HSE06 gives In₂Ni₂Mg₃ (R3̄m) a bulk modulus of 74 GPa. SevenNet-l3i5 (machine-learned potential) predicts that Fe₂ZrSr₃O₉ (P4/mmm) has a bulk modulus of 137 GPa. When unstrained Au (Fm-3m) is measured, the volume is 16.88 Å³/atom (293 K, diffraction). r2SCAN+D3(BJ) gives face-centered cubic Au (+2.4% uniaxial strain along [110]) a volume per atom of 17 Å³ per atom. MN12-SX predicts that BaKAs (P6̄2m) (on the lattice of KBaSb) has an electron effective mass of 0.18 mₑ. HSE12 predicts that PdZnIn4 (P4/mmm) has a calculated electronic band gap of 0.0 eV. r2SCAN gives SnLi₂MgSe₄ (I4̄) a hole effective mass (harmonic mean over directions) of 0.603 mₑ. r2SCAN gives Cu₃WTi₄ (P4/mmm) an a of 3.132 Å, a lattice constant c of 12.14 Å, a calculated density of 7.895 g/cm³, a mean nearest-neighbor separation of 2.677 Å, a smallest first-neighbour distance of copper of 2.664 Å and a longest Cu–neighbour distance in the first coordination sphere of 3.132 Å. TASK gives Au₂Cr (Pnma) (at 3 GPa) an electronic density of states near the Fermi level (within about 0.4 eV) of 0.399 states/eV per atom and a highest spin moment of any atom of 4.009 μ_B. r2SCAN predicts that Sr2Cu3O5 (Cmmm) (-0.8% uniaxial strain along [100]) has a volume per atom of 13 Å³ per atom. PBEsol gives Cu6SiO8 (Fm-3m) (at 6 GPa) a calculated electronic band gap of 0.0 eV. LDA gives In₂Cu₉Ge (P4/mmm) an electronic density of states near the Fermi level (within about 0.4 eV) of 0.295 states/eV per atom. LMBJ predicts that alpha-Mg₂C₃ (-2% biaxial strain in the (001) plane) (remark: doubtful) has a hole effective mass (harmonic mean over directions) of 1.488 mₑ. r2SCAN-L gives Cd4Pd2GaAl (P-6m2) (+2.4% biaxial strain in the (0001) plane, other dimensions held) (remark: doubtful) an E_strained − E_unstrained of 13.17 meV/atom. PBEsol+SOC gives Fe2Mn (P-3m1) an electronic density of states near the Fermi level (within about 0.2 eV) of 1.301 states/eV per atom, a highest spin moment of any atom of 1.963 μ_B and a magnitude of the largest atomic orbital magnetic moment of 0.044 μ_B. HSE06+D3(BJ) predicts that Bi₂Sc₂Sb₂Te₉ (Cm) (at 2 GPa) has a calculated direct gap Eg,dir of 1.017 eV. r2SCAN gives Lu3TlC (Pm-3m) a volume per atom of 22 Å³ per atom.